Calculated properties

r²SCAN gives ZnLiRbF$_6$ (P312) (+0.75% uniaxial strain along [0001]) (remark: without LO-TO splitting) a highest optical phonon frequency at Γ of 488 cm^-1.
revTPSS gives CdHfN2 (R-3m) an electron band mass of 0.20 m₀.
GGA-PBEsol gives VRhGe (F-43m) a formation energy from the elements of -0.43 eV per atom.
GFN1-xTB (tight binding) predicts that beryllium selenide (P4$_2$/mnm) (+2% uniaxial strain along [001], other dimensions held) has a softest optical mode frequency at q = 0 (negative if unstable) of 58.02 cm^-1.
GGA-PBEsol predicts that BaCa3Se4 (P4/mmm) has a Debye temperature derived from elastic moduli of 285.1 K.
r²SCAN gives NiCoLa$_2$Se$_6$ (R-3) a formation energy from the elements of -1.18 eV per atom.
HSE gives AlGa$_2$N$_3$ (I-4m2) (-0.8% uniaxial strain along [110]) a calculated lowest direct band-gap energy E$_{dir}$ of 3.746 eV. In the lab, AlGa2N3 (alloy, P63mc) shows a band gap of 4.09 eV (film, photoluminescence peak).
DFT-LDA gives zinc-blende BeS (F-43m) (-1.5% biaxial strain in the (001) plane) a calculated lowest direct band-gap energy E$_{dir}$ of 5.405 eV.
GGA-PBEsol gives half-Heusler CoMnTe (-3% uniaxial strain along [111]) a calculated band gap E$_g$ of 0.00 eV.
HSE gives Pt$_3$Fe$_3$Sb$_2$As (P-6) (on the lattice of Fe3Ni3Sb2As) a magnetic moment per atom of 0.92 μ_B/atom.
DFT-LDA predicts that triclinic Hg2MnZnS2Se2 (P1, no. 1) has a calculated band gap E$_g$ of 0.28 eV.
PET-OMAD-S (machine-learned potential) predicts that sulfur(IV) oxide (Fdd2) (remark: without LO-TO splitting) has a highest optical phonon frequency at Γ of 1269 cm^-1. In experiments on SO2 (Aea2), the highest zone-centre phonon is 1322 cm⁻¹ (infrared absorption).
PET-MAD-S 1.6+D3(BJ) (machine-learned potential) predicts that Pb$_2$HfGeO$_8$ (Immm) has an incompressibility of 183 GPa.
PET-OMat-S (machine-learned potential) gives BiTlNa$_2$I$_3$Br$_3$ (P1) a polycrystalline shear wave velocity of 0.822 km s⁻¹ and a Debye temperature derived from elastic moduli of 80.79 K.
rVV10 predicts that GeSeTe (P2$_1$/m) has an ω$_{max}$(Γ) of the simulation cell of 212.0 cm^-1.
r²SCAN gives Ti2SeS (Imma) (on the lattice of Zr2SeS) (remark: doubtful) a mean density of states in a window of roughly ±0.2 eV centred on E$_F$ of 0.919 states/eV per atom.
r²SCAN predicts that Mg5ZnO6 (P4/mmm) (+2% biaxial strain in the (001) plane) has a lattice parameter along the a axis of 3.037 Å, a length of lattice vector c of 12.46 Å, a crystal density of 4.087 g/cm³, an average nearest-neighbor distance of 2.071 Å, a shortest center-to-vertex distance in the Zn coordination polyhedron of 2.101 Å and a longest Zn–X distance (X = first-shell neighbor) of 2.148 Å.
PET-OMat-S (machine-learned potential) predicts that NiBaAs (P-6m2) has a formation energy from the elements of -0.69 eV per atom.
PET-OMat-S (machine-learned potential) predicts that Mg2Zn3S2Te3 (R3m) has a Hill shear modulus of 12.02 GPa, a VRH Young's modulus of 33.02 GPa, an elastic stiffness coefficient c$_{11}$ of 72.35 GPa, an elastic stiffness coefficient c$_{12}$ of 31.14 GPa, an elastic stiffness coefficient c$_{13}$ of 25.61 GPa and an elastic stiffness coefficient c$_{33}$ of 82.84 GPa.
GGA-PBEsol gives Ga$_2$Zn$_2$YSr (P-3m1) an incompressibility of 57 GPa.
mBJ gives Ga$_2$AlAg$_3$O$_6$ (C2/m) (-1% uniaxial strain along [001]) a calculated lowest direct band-gap energy E$_{dir}$ of 2.049 eV.
HSE predicts that PtSeO$_4$ (I-4) (on the lattice of PtSO4) has a calculated lowest direct band-gap energy E$_{dir}$ of 3.339 eV.
PET-OMAD-S (machine-learned potential) predicts that NbLaBa$_2$O$_6$ (I4/m) (+1.6% uniaxial strain along [100]) (remark: without LO-TO splitting) has a highest optical phonon frequency at Γ of 733 cm^-1.
r²SCAN gives La3CoSn (Pm-3m) (-0.8% biaxial strain in the (111) plane) a lattice parameter along the a axis of 5.264 Å, a crystal density of 6.767 g/cm³, an average nearest-neighbor distance of 2.847 Å, a shortest center-to-vertex distance in the La coordination polyhedron of 2.632 Å, a longest La–X distance (X = first-shell neighbor) of 2.632 Å and a perpendicular strain ε$_⊥$ along the (111) normal of 0.478 %.